| Formula | Symmetry | System | Method | Remark | Calculated band gap [eV] | lab value |
|---|---|---|---|---|---|---|
| orthorhombic Li5ReN4 | Pmmn | - | r2SCANh | - | 4.04 | - |
| hexagonal SrPdAs | P6_3/mmc | - | DFT-r2SCAN | - | 0.00 | - |
| orthorhombic BaAu2SiSe4 | I222 | - | DFT-HSE06 | - | 1.55 | - |
| monoclinic Na2AlRhO4 | C2/m | - | DFT-HSE06 | - | 3.67 | - |
| FeIrBr6 | C2 | - | r2SCAN+U+rVV10 | - | 1.10 | - |
| Mg2Ge3O8 | P63mc | - | DFT-r2SCAN | - | 3.60 | - |
| BaLaCuTe3 | Pnma | - | DFT-HSE06 | - | 1.39 | - |
| monoclinic lithium metaplumbate | C2/c | - | DFT-HSE06 | - | 2.40 | - |
| rhombohedral CaBi2Te4 | R-3m | - | DFT-HSE06 | - | 1.25 | - |
| tetragonal BaSr3Ti4O12 | P4/mmm | - | DFT-r2SCAN | - | 2.22 | Ba0.25Sr0.75TiO3 (alloy, Pm-3m): band gap = 3.4 eV (film, UV-vis spectrophotometry) |
| trigonal CsRb2Ho(PO4)2 | P-3m1 | - | DFT-r2SCAN | 4f levels left out | 5.78 | - |
| orthorhombic SrLa3Te4 | Cmmm | - | DFT-PBEsol | - | 0.00 | - |
| rhombohedral Ba2Zr7O16 | R-3 | - | DFT-HSE06 | - | 5.43 | - |
| orthorhombic Pb15TiO17 | Pmm2 | - | DD-RSH-CAM with spin-orbit coupling | - | 2.55 | - |
| sillenite-type Bi12TiO20 | - | - | DFT-HSE06 | - | 3.53 | band gap = 3.1 eV (optical absorption edge) |
| monoclinic Ag2CdSiTeS3 | Cm | - | DFT-HSE06 | - | 1.52 | - |
| tetragonal Ba3Hf2O7 | I4/mmm | - | DD-r2SCANH with spin-orbit coupling | - | 6.14 | - |
| LiNi2O4 | Imma | - | r2SCANh | - | 1.25 | - |
| tetragonal Ba4Hf3O10 | I4/mmm | - | G0W0 with spin-orbit coupling | - | 5.71 | - |
| ZnAs2 | P21/c | - | an optimally tuned hybrid with spin-orbit coupling | - | 0.95 | band gap = 0.92 eV |
| FeNi5 | Cmmm | - | DFT-r2SCAN | - | 0.00 | - |
| monoclinic Cu2In2Se3S | C2 | - | DFT-HSE06 | - | 0.91 | CuInS0.5Se1.5 (alloy, I-42d): band gap = 1.0 eV (film, spray pyrolysis) |
| Li2HgGeO4 | I-42m | start: r²SCAN | GW (G0W0 from r2SCAN) | - | 3.21 | - |
| rucklidgeite (PbBi2Te4) | R-3m | - | vdW-DF-cx | - | 0.40 | band gap = 0.23 eV (an indirect gap, at 17 K, by angle-resolved photoemission, on a single crystal) |
| orthorhombic NaInTe2 | Ibam | - | DFT-HSE06 | - | 1.58 | - |
| tetragonal Ag2HgSnTe4 | I-42m | - | DFT-HSE06 | without spin-orbit coupling | 0.27 | - |
| orthorhombic KLaSi(CN2)4 | P2_12_12 | - | DD-RSH-CAM with spin-orbit coupling | - | 7.01 | - |
| orthorhombic aluminum monoxycarbide | Pna2_1 | - | an optimally tuned hybrid | - | 4.52 | - |
| Sc3AlO6 | R-3 | - | DFT-HSE06 | - | 6.31 | - |
| β-strontium cyanamide | - | - | DFT-r2SCAN | - | 3.53 | - |
| orthorhombic GaNb3O9 | Pmc2_1 | - | DFT-HSE06 | - | 4.05 | - |
| cubic zirconium nitride | - | - | vdW-DF-cx | - | 0.00 | band gap = 0 eV (NaCl type, a metal, no gap) |